InGa3N2As2 in P3m1 was studied in PET-OMAD-S (machine-learned potential), where its lowest optical phonon at the zone centre (negative if imaginary) equals 43.61 cm⁻¹.
LaYCu2O4 in P-3m1 was studied in GAM, where its lowest optical phonon at the zone centre (negative if imaginary) equals 28.46 cm⁻¹.
A nanosheet of NbSe2Cl2 was studied in HLE17, where its mean electron effective mass equals 1.36 m_e.
LiH3O2 in C2/m was studied in rev-vdW-DF2, where its volume equals 7.5 Å³/atom. In experiments on LiH3O2 (C2/m), the volume is 7.59 Å³/atom (diffraction).